We ran DFT (r2SCAN) on the (001) surface of CoAl2 in I4/mmm (12.4 Å film) and found that its calculated bandgap energy is 0.00 eV. When CoNiIn2(110) in #123 (thickness t = 6.6 Å) is calculated with DFT (PBEsol), the calculated bandgap energy is 0.00 eV. We ran PBE+D3(BJ) on a sheet of 3R-MoSe2 in R3m (4 layers) and found that its calculated bandgap energy is 0.82 eV. Experimentally, MoSe2 (R3m) has an optical gap of 1.54 eV (nanostructure, 1 layer, photoluminescence). When Mg2BrCl3 in #12 is calculated with hybrid DFT (HSE06), the calculated bandgap energy is 6.49 eV. When LiCaMg2(110) in #123 (thickness t = 10.2 Å) is calculated with DFT (PBE), the calculated bandgap energy is 0.00 eV. We ran HSE06@PBE on GeSiO4(010) in #7 (thickness t = 7.1 Å) and found that its calculated bandgap energy is 4.95 eV. We ran hybrid DFT (HSE06) on 2H-Ge(11-20) (slab thickness 10.0 Å, H-passivated) and found that its calculated bandgap energy is 1.72 eV. We ran rev-vdW-DF2 on InGa2N3(010) in #44 (thickness t = 15.0 Å) and found that its calculated bandgap energy is 0.70 eV. We ran hybrid DFT (HSE06) on SnPtS4 in #10 and found that its calculated bandgap energy is 1.38 eV. We ran HSE06@PBE on InGaTe5 in #82 and found that its calculated bandgap energy is 1.28 eV. When Zr4CN3 in C2/m is calculated with DFT (r2SCAN), the calculated bandgap energy is 0.00 eV. We ran HSEsol on a (010) film of PbTe (about 8 Å thick, with S for the outermost Te) and found that its calculated bandgap energy is 0.96 eV. We ran PBE+D4 on Bi3SbS2Te4(010) in #8 (thickness t = 4.2 Å) and found that its calculated bandgap energy is 1.16 eV. We ran DFT (PBEsol) on C54 TiSi2(010) (thickness t = 4.1 Å) and found that its calculated bandgap energy is 0.00 eV. In experiments on bulk TiSi2 (Fddd), the band gap is 0 eV (a metal, no gap). We ran HSE06@PBE on t-ZrO2(100) (thickness t = 9.0 Å) and found that its calculated bandgap energy is 4.88 eV. Experimentally, bulk ZrO2 (tetragonal, P42/nmc) has a band gap of 5.8 eV. When a thin (11-20)-oriented layer of InN (~7 Å thick) is calculated with RPBE, the calculated bandgap energy is 0.60 eV. When La2ScAlO6(11-20) in #148 (thickness t = 8.3 Å) is calculated with DFT (PBEsol), the calculated bandgap energy is 3.60 eV. When the (11-20) surface of Sn2GeSi in R3m (6.4 Å film, hydrogen-capped) is calculated with DFT (PBEsol), the calculated bandgap energy is 1.05 eV. We ran DFT-LDA on Al4As3Sb in #6 and found that its calculated bandgap energy is 0.74 eV. We ran DFT (PBE) on BaSr3F8 in #221 and found that its calculated bandgap energy is 6.71 eV. We ran HSE06@PBE on SrMg2Bi2(11-20) in #164 (thickness t = 7.3 Å) and found that its calculated bandgap energy is 0.98 eV. When InGaAl2O6 in #8 is calculated with HSEsol, the calculated bandgap energy is 4.42 eV. When orthorhombic Cd2SnO4(010) (thickness t = 5.0 Å) is calculated with HSE06@PBE, the calculated bandgap energy is 2.23 eV. When Bi2Te2S in #160 is calculated with HSE06@PBE, the calculated bandgap energy is 0.97 eV. When Bi2Te2S (R-3m) is measured, the band gap is 0.22 eV (polycrystal, from the Seebeck coefficient against temperature). When cubic SrTiO3 in #221 is calculated with LAK, the calculated bandgap energy is 2.45 eV. Experiment gives it a band gap of 3.3 eV (perovskite). When a two-dimensional structure of W2SSe3 in #10 (1-layer-thick film) is calculated with PBE0@PBE, the calculated bandgap energy is 2.87 eV. When CoNiGeSi(010) in #26 (thickness t = 17.8 Å) is calculated with DFT (PBE), the calculated bandgap energy is 0.00 eV. When Nb2OC in Imm2 is calculated with DFT (PBEsol), the calculated bandgap energy is 0.00 eV. We ran DFT (PBE) on Au2CuSn3(10-10) in #164 (thickness t = 7.4 Å) and found that its calculated bandgap energy is 0.00 eV. We ran r²SCANh on hexagonal SrMnO3 in #194 (remark: not the ground state) and found that its calculated bandgap energy is 2.09 eV. Measurements on SrMnO3 (4H hexagonal perovskite, P63/mmc) find a band gap of 2.5 eV (film, UV-Vis transmission). We ran DFT (r2SCAN) on HfZr3Si3Ge in #6 and found that its calculated bandgap energy is 0.00 eV. When a two-dimensional structure of BiSbSeTe2 in #11 (1-layer-thick film) is calculated with r²SCAN+D3(BJ), the calculated bandgap energy is 0.96 eV.